Simulation summary

- HfSe3 (space group P21/m), +0.75% uniaxial strain along [010]: HSE06+D3(BJ) mean atomic volume 22.4 Å3/atom
- Al₅As₃Bi₂ (space group R3m, no. 160): DFT (PBEsol) mean atomic volume 26.2 Å3/atom
- AlVO₄ (space group F4̄3m, no. 216), external pressure of 6 GPa: DFT (PBEsol) mean atomic volume 20.0 Å3/atom
- CoNi₂Ga₃ (space group P4/mmm, no. 123), external pressure of 2 GPa: HSE06 hybrid DFT mean atomic volume 11.7 Å3/atom
- Ca₄N₂BrI (space group R3̄m, no. 166): HSE06 hybrid DFT mean atomic volume 21.7 Å3/atom
- LuCuGe (space group P6₃mc, no. 186): r2SCAN+SOC mean atomic volume 17.6 Å3/atom
- SrSe (space group P6₃/mmc, no. 194): DFT (PBEsol) mean atomic volume 30.3 Å3/atom [experiment: SrSe (Fm-3m): volume 30.23 Å³/atom (diffraction)]
- post-perovskite MgGeO3 (space group Cmcm), +0.5% biaxial strain in the (100) plane: CHGNet 0.3.0 (machine-learned potential) mean atomic volume 9.6 Å3/atom [experiment: unstrained MgGeO3 (C2/c): volume 10.88 Å³/atom (293 K, diffraction)]